DFT results

Li2H6SeSO10 in P1 was studied in DFT-PBEsol (remark: doubtful), where its mass per unit volume equals 2.450 g/cm³, its unit-cell edge length a equals 5.362 Å and its unit-cell parameter b equals 5.461 Å. Ba2CoMoO6 in P4/mmm was studied in DFT-PBEsol, where its N(E) within ~0.2 eV of E$_{F}$ equals 0.376 states/eV per atom, its DOS spin polarization near E$_{F}$ equals -61.90 % and its maximum local spin moment equals 2.371 Bohr magnetons. Measurements on Ba2CoMoO6 (Fm-3m) find an ordered moment of 2 μB (for Co, 4 K, neutron diffraction). TiPtTe$_{4}$ in P2/m was studied in PBE+D3(BJ), where its mean atomic volume equals 25 Å^3/atom. Mn2ZnS3 in C2/m (C2/m order) was studied in vdW-DF2 (remark: not the ground state), where its net spin moment equals 1.5 μ_B/atom. Ga4N3P in P3m1 was studied in r2SCAN+rVV10 (remark: doubtful), where its N(E) within ~0.4 eV of E$_{F}$ equals 0.277 states/eV per atom. Within DFT-PBE, SnP in I4mm is found to have a mean atomic volume of 23 Å^3/atom. Within PBE+D3(BJ), ordered Ti$_{0.5}$Zr$_{0.5}$S$_{2}$ in P-3m1 (-1.2% biaxial strain parallel to (0001)) is found to have a total energy per atom referenced to zero strain of 3.650 meV per atom and a mean biaxial stress (tension positive) of -2.101 GPa. Within PW91, MgIn$_{2}$TiO$_{6}$ in P4/mmm is found to have a N(E) within ~0.2 eV of E$_{F}$ of 0.229 states/eV per atom. LaYCo4Cd4As4 in Pm was studied in DFT-PBEsol, where its Cd-site bond distance averaged over the first neighbor shell equals 2.910 Å. InGaAlN$_{3}$ in P2$_{1}$ was studied in PET-OMat-S+D3(BJ) (machine-learned potential), where its mean atomic volume equals 12 Å^3/atom. hexagonal-diamond Ge in P63/mmc (-0.75% uniaxial strain along [11-20]) was studied in DFT-PBE, where its mean atomic volume equals 24 Å^3/atom. When unstrained Ge (Fd-3m) is measured, the volume is 22.63 Å³/atom (298 K, diffraction). Within DFT-PBEsol, LuYCo$_{4}$ in F-43m (spin-unpolarized) is found to have a N(E) within ~0.2 eV of E$_{F}$ of 1.352 states/eV per atom.